Simulation summary

| compound | symmetry | measured | method | lattice parameter along the a axis [Å] | c [Å] |
|---|---|---|---|---|---|
| Tl2TeBr6 | P4/mnc | a = 7.468, c = 10.682 Å (diffraction) | OFR2 | 7.261 | 10.965 |
| RbSn2Br5 | I4/mcm | a = 8.433, c = 14.735 Å (tetragonal, (NH4)Pb2Br5 type, 295 K, neutron powder diffraction) | HSE | 8.528 | 15.357 |